Calculated properties

lead mercury sulfide (PbHgS2) in #160 by rev-vdW-DF2 -> θ_D from the mean sound velocity 124.4 K
Na2La2Ti3O10 in I4/mmm, +4.5% biaxial strain in the (001) plane by PBEsol -> cell volume per atom 12.9 Å³ per atom [measured: unstrained Na2La2Ti3O10 (I4/mmm): volume 12.36 Å³/atom (diffraction)]
tin silicide (SnSi9) in #82 by GFN1-xTB (tight binding) -> S-wave velocity of the polycrystalline material 3.999 km s⁻¹, θ_D from the mean sound velocity 468.7 K
magnesium zinc oxide (MgZnO2) in #31 by PBE -> computed smallest valence-to-conduction band gap at the same k-point 1.809 eV [measured: MgZnO2 (alloy, P63mc): band gap 4.5 eV (film)]
AlB5P6 in #38 by GFN1-xTB (tight binding) -> cell volume per atom 17.6 Å³ per atom
PbGe2SiO8 in #5, -0.5% uniaxial strain along [100] by PBE -> longest Si bond length in the first coordination shell 1.649 Å, average Poisson strain 0.091 %
W2Mo2SSe7 in #6, +4.5% biaxial strain in the (001) plane, other dimensions held by LDA -> m_e* 0.52 m_e
indium gallium telluride (InGaTe2) in #166 by LDA -> min. optical phonon freq. at Γ (imag. as negative) 88.42 cm^-1
ZnGeN2 in #14, +1% uniaxial strain along [100] by PBEsol -> computed band gap 1.44 eV [measured: unstrained ZnGeN2 (orthorhombic, Pna21): band gap 3.3 eV (direct)]
Pb3Zr2TiO9 in Cm, +1.5% uniaxial strain along [001] by CHGNet 0.3.0+D3(BJ) (machine-learned potential) -> strain-induced change in total energy 0.978 meV per atom, axial stress under uniaxial loading (tensile positive) 1.580 GPa
InGaS2, sheet by r2SCAN (remark: doubtful) -> hole eff. mass (directional harmonic avg.) 3.547 m_e
In3GaSe3S in P3m1, +1% biaxial strain in the (0001) plane by r²SCAN+D3(BJ) -> strain-induced change in total energy 1.590 meV per atom, average in-plane stress (σ_xx + σ_yy)/2 (tensile > 0) 0.914 GPa
GaAlPSb in #25 by GW (G0W0@PBE) (remark: doubtful: the step to a band edge, which was taken from another method's bands, may not hold here) -> computed band gap 0.93 eV
BiTeCl in P63mc, -0.75% uniaxial strain along [0001] by r²SCAN+D3(BJ) -> lattice constant a 4.269 Å, unit-cell parameter c 12.54 Å, ρ_calc 6.243 g/cc, average nearest-neighbor distance 2.986 Å, shortest bond length from Bi to its first coordination sphere 2.973 Å, longest Bi bond length in the first coordination shell 3.014 Å [measured: BiTeCl (hexagonal layered low-pressure phase, P63mc): a = 4.245, c = 12.399 Å (single crystal, single-crystal XRD)]
lead titanium tantalum oxide (Pb2TiTaO6) in #123, -0.8% uniaxial strain along [110] by PBEsol -> cell volume per atom 12.6 Å³ per atom
InGaAsSb in P3m1 by PBE -> near-Fermi-level density of states (DOS, window half-width ≈ 0.2 eV) 0.108 states/eV per atom
aluminum nitride (AlN) in #216 by r²SCAN+D3(BJ) -> computed band gap 3.99 eV [measured: band gap 5.34 eV (zincblende)]
Sn2S3Se in #156 by rev-vdW-DF2 -> formation enthalpy -0.46 eV per atom
molybdenum platinum selenide (MoPtSe4) in #187 by rVV10 -> lattice constant a 3.455 Å, unit-cell parameter c 12.81 Å, ρ_calc 7.611 g/cc, average nearest-neighbor distance 2.590 Å
ZrSSe, isolated sheet by r2SCAN -> conduction band minimum below the vacuum level 5.68 eV
cesium thallium nickel fluoride (Cs2TlNiF6) in #225, at 15 GPa by r2SCAN -> near-Fermi-level density of states (DOS, window half-width ≈ 0.2 eV) 0.066 states/eV per atom, spin polarization near E_F -47.14 %, maximum local spin moment 1.450 μB
barium hafnium titanium oxide (Ba3HfTi2O9) in #25 by PBE -> lattice constant a 4.086 Å, b 12.13 Å, unit-cell parameter c 4.183 Å, ρ_calc 6.650 g/cc, average nearest-neighbor distance 2.129 Å
lanthanum yttrium oxide (La4Y2O9) in #12, -1.5% biaxial strain in the (100) plane by RPBE -> computed smallest valence-to-conduction band gap at the same k-point 4.027 eV
NiHgAl4 intermetallic in #166, -1% biaxial strain in the (0001) plane by PBEsol -> near-Fermi-level density of states (DOS, window half-width ≈ 0.2 eV) 0.313 states/eV per atom, strain-induced change in total energy 1.678 meV per atom, average in-plane stress (σ_xx + σ_yy)/2 (tensile > 0) -1.502 GPa